Computed values

- MnP-type PdGe (space group Pnma): DFT (PBE) length of lattice vector a 5.876 Å, cell length b 3.558 Å, c-axis lattice parameter 6.347 Å, ρ 8.962 g cm⁻³, ⟨dNN⟩ 2.522 Å, minimum distance between any two atoms 2.522 Å; vs measured: a = 5.8, b = 3.5 Å (powder, X-ray diffraction, on the paper's own axes)
- CoNiAl2 (space group Pmc21): revPBE mean density of states in a window of roughly ±0.2 eV centred on EF 0.660 states/eV per atom
- FePd (space group R-3m), Au substituting for Pd, 1 in 16: DFT (PBE) mean density of states in a window of roughly ±0.4 eV centred on EF 0.966 states/eV per atom, electron spin polarization in an energy window around EF -65.37 %, total spin magnetic moment of the cell 50.31 Bohr magnetons, largest atomic spin magnetic moment 2.915 Bohr magnetons
- TiMoAl6 (space group C2/m), neutral Mo-on-Al antisite (next to 8 Al, 1 Mo and 3 Ti), 24-atom cell, from the pure elements: rev-vdW-DF2 (remark: doubtful: it includes the strain energy of another functional's geometry) energy of formation 1.4 eV
- MoO3-II (space group P21/m), sheet, 1 layer: WC calculated VBM–CBM gap 1.7 eV; vs measured: bulk MoO3 (α, orthorhombic): band gap = 3.0 eV (bulk, approximate value)
- HfGeSi₂O₈ (space group C222, No. 21): DFT (PBEsol) static εr 14
- spinel SiGe₂N₄: DFT (PBEsol) ρ 5.761 g cm⁻³, ⟨dNN⟩ 1.857 Å, length of lattice vector a 8.087 Å, average distance from Ge to its 4 nearest neighbors 1.992 Å, average distance from Si to its 4 nearest neighbors 1.803 Å
- beta-trisilicon tetranitride (space group P6₃/m, No. 176): SevenNet-l3i5+D3(BJ) (machine-learned potential) cell volume per atom 10 Å^3/atom; vs measured: volume = 10.40 Å³/atom (295 K, diffraction)
- In₂PO₅ (space group P1̄, No. 2): MACE-MPA-0 (machine-learned potential) cell volume per atom 13 Å^3/atom; vs measured: volume = 12.28 Å³/atom (diffraction)
- Bi₅SbSe₉, ultrathin sheet: DFT (PBEsol) CBM depth below vacuum 5.1 eV
- Sn₂Si₃CGe₄ (space group Imm2, No. 44), substitutional aluminum on the silicon site (site 3 of 3), 1/9 substitution: DFT-LDA mean density of states in a window of roughly ±0.4 eV centred on EF 0.168 states/eV per atom
- dimanganese antimonide (100) surface (space group P4/nmm, No. 129), 9.7 Å thick: RPBE (remark: not the ground state) magnetic moment per atom 1.7 μ_B/atom